| Formula | Space group | System | Method | Result | experiment |
|---|---|---|---|---|---|
| monoclinic ordered La4ScSbSe0.5S1.5 | C2/m | - | HSE06 hybrid DFT | V/N 29.8 Å³/atom | - |
| tetragonal Ru3Ti5 | P4/mmm | +0.8% (100) biaxial strain | r2SCAN meta-GGA | V/N 15.1 Å³/atom | - |
| n-decane (C10H22) | - | pressurized to 0.5 GPa | rVV10 | V/N 7.0 Å³/atom | C10H22 (P-1) at ambient pressure: volume = 7.93 Å³/atom (150 K, diffraction) |
| triclinic BaSbH | P1 | -3% (010) biaxial strain | HSE06 hybrid DFT | calculated direct band gap 1.146 eV | - |